compound & space group & case & theory & remark & result & expt. \\
\hline
zinc-blende gallium nitride & F-43m, No. 216 & - & DFT (r2SCAN) & - & B/G 1.75; longitudinal wave velocity 7.53 km/s; transverse sound velocity 4.29 km/s; average sound speed v_avg 4.77 km/s; Debye characteristic temperature 632 K; minimum lattice thermal conductivity 1.8 W/(m·K) & GaN (P63mc): longitudinal speed of sound = 7.8 km/s (from the single-crystal elastic constants), transverse speed of sound = 4.444 km/s (single crystal, average of measured single-crystal elastic constants), mean speed of sound = 4.939 km/s (single crystal, average of measured single-crystal elastic constants); GaN (wurtzite, P63mc): Debye temperature = 600 K \\
Nb6CoRu & Pm-3 & - & DFT (r2SCAN) & metallic, and in good metals electrons carry most of the heat & B/G 2.62; longitudinal wave velocity 5.86 km/s; transverse sound velocity 2.94 km/s; average sound speed v_avg 3.30 km/s; Debye characteristic temperature 385 K; minimum lattice thermal conductivity 1.0 W/(m·K) & - \\
Al12CuSc4 & Im-3m, No. 229 & - & DFT (r2SCAN) & - & E_f -0.4 eV atom⁻¹ & - \\
PtTiSe4 & P2/m & - & r2SCAN+rVV10 shifted to the HSE06 gap & - & refractive index n (λ → ∞) 4.56; high-frequency relative permittivity 20.7; n(589 nm) 3.56; Δn (long-wavelength limit) 1.451; Δn(589 nm) 0.878; energy at which direct absorption first reaches 1 per micrometre 0.77 eV & - \\
Ga5Ir4Ru & P4/mmm, No. 123 & 99Ru Mössbauer spectrum & DFT (r2SCAN) & - & isomer shift (IS) at the Ru site relative to Ru metal -0.62 mm/s; eQV_zz(Ru) 0.35 mm/s; principal EFG component Vzz at the Ru site 4.46 ×10²¹ V/m²; EFG asymmetry (Ru) 0.00 & - \\
F8IK2Rb & I-4m2, No. 119 & - & DFT (r2SCAN) & - & r2SCAN band gap without spin-orbit coupling 4.58 eV & - \\
BiLuO4 & P2/c, No. 13 & - & DFT (r2SCAN) & - & number of electrons in occupied 5d states per Lu atom 1.1; occupied Lu 5d band center relative to the valence band maximum -2.64 eV; number of electrons in occupied 4f states per Lu atom 14; occupied Lu 4f band center relative to the valence band maximum -1.62 eV; number of electrons in occupied 6s states per Bi atom 1.0; occupied Bi 6s band center relative to the valence band maximum -8.59 eV & - \\
NiCrO3 & P-1 & - & hybrid DFT (HSE06) & - & theoretical min. direct gap 2.08 eV & - \\
PtAu6In & Amm2 & - & DFT (r2SCAN) & - & absorptive part of the interband relative permittivity at 0.5 eV 55; absorptive part of the interband relative permittivity at 0.75 eV 39; absorptive part of the interband relative permittivity at 1 eV 36; absorptive part of the interband relative permittivity at 1.25 eV 35; absorptive part of the interband relative permittivity at 1.5 eV 20; absorptive part of the interband relative permittivity at 2 eV 12 & - \\
Ca2PtSn3 & Fmmm, No. 69 & 119Sn Mössbauer spectrum & DFT (r2SCAN) & - & average isomer shift relative to CaSnO3 or SnO2 1.89 mm/s & - \\
CoGaTeO6 & C2/c & - & r2SCAN+U & - & average spin moment ms per Co site including the moments it induces 4 Bohr magnetons & - \\
Ni2SiY2 & C2/c, No. 15 & - & DFT (r2SCAN) & - & R(450 nm) 49 %; R(550 nm) 49 %; R(633 nm) 55 %; R(650 nm) 56 % & - \\